{"compound": "thiospinel manganese thiochromite", "method": "r2SCAN0", "spin moment of Mn [μB]": 4.36, "spin moment of Cr [μB]": 2.95, "experiment": "ordered moment = 4.7 μB (for Mn, at 4.2 K, by neutron diffraction), ordered moment = 3 μB (for Cr, at 4.2 K, by neutron diffraction)"}
{"compound": "sodium trifluoromanganate", "space_group": "Pnma, No. 62", "method": "hybrid DFT (HSE06)", "spin moment of Mn [μB]": 4.26}